Calculated properties

| Crystal | Space group | System | Method | Remark | Result | experimental value |
|---|---|---|---|---|---|---|
| Sb2SeTe2 | R3m | sheet, 1 layer | PW91 | - | theoretical minimum direct band gap 0.900 eV | bulk Sb2SeTe2 (alloy, R-3m): band gap 0.24 eV (300 K, infrared transmission) |
| CdPb3O4 | P4mm | sheet, 1 layer | rev-vdW-DF2 | - | average distance from each atom to its closest neighbor 2.303 angstrom; geometric thickness (center to center of the outermost atoms) 6.525 angstrom; lattice parameter a 4.131 angstrom | - |
| WTaTe4 | P-6m2 | Sc_{W} center, doped with 11.1% scandium | LAK | - | density of states within about 0.4 eV of the Fermi energy 0.422 states/eV per atom | - |
| CoNiSi4 | R-3m | Au_{Ni} center, substituted fraction x = 1/4 | PBE | doubtful: it includes the strain energy of another functional's geometry | ΔE_sub 2.27 eV | - |
| Cu2HgSiSe4 | I-4 | Ga_{Si} center, substituted fraction x = 1/4 | rVV10 | - | theoretical E_gap (HOMO-LUMO) 0.000 eV | - |
| VNbO4 | I-4m2 | - | PBEsol | - | net spin moment 0.30 μ_B/atom | - |
| Ba4Ti2PtO10 | Cmce | K_{Ba} center (9-fold site), substituted fraction x = 1/8 | r2SCAN | doubtful: it includes the strain energy of another functional's geometry | ΔE_sub 3.88 eV | - |
| In3P2As | Imm2 | (010) surface plane, thickness t = 6.4 Å | PBE | - | E_vac − E_CBM 4.49 eV | - |
| CdPTe3 | R-3 | nanosheet, thickness 1 layer | PBE | - | ionisation energy 4.96 eV | - |
| InC | P63/mmc | (0001) surface plane, thickness t = 12.5 Å | revPBE+D3(BJ) | - | E_vac − E_F 4.19 eV | - |
| InAl2As2P | P3m1 | neutral P_{As} center (next to 3 Al and 1 In), cell size N_atoms = 54 | r2SCANh | - | theoretical largest spacing between adjacent energy levels near the Fermi level 2.383 eV; theoretical E_gap (HOMO-LUMO) 2.383 eV | - |
| Ti4NiPt3Si4 | P-43m | - | PBEsol | doubtful: it includes the strain energy of another functional's geometry | mixing energy relative to TiNiSi and TiPtSi in the F-43m structure 13.28 meV per atom | - |
| Li6CdTl5 | P3m1 | Ge_{Tl} center (site 5 of 5), substituted fraction x = 1/15 | PBEsol | - | density of states within about 0.4 eV of the Fermi energy 0.335 states/eV per atom | - |
| MgZn4O5 | I4/mmm | Sn_{Zn} center (site 2 of 2), substituted fraction x = 1/20 | PET-OMat-S+D3(BJ) (machine-learned potential) | - | ΔE_sub 1.91 eV | - |
| coloradoite (mercury(II) telluride) | - | Bi_{Te} center, doped with 25% bismuth | PBE | - | lattice parameter a 6.693 angstrom; mean dopant-site bond length (CN = 4) 2.884 angstrom; volume change per atom 1.613 % | - |
| CoNi | R-3m | (10-10) surface plane, thickness t = 3.5 Å | PBEsol | - | average distance from each atom to its closest neighbor 2.350 angstrom; geometric slab thickness excluding atomic radii 2.625 angstrom; minimum interatomic distance 2.302 angstrom | - |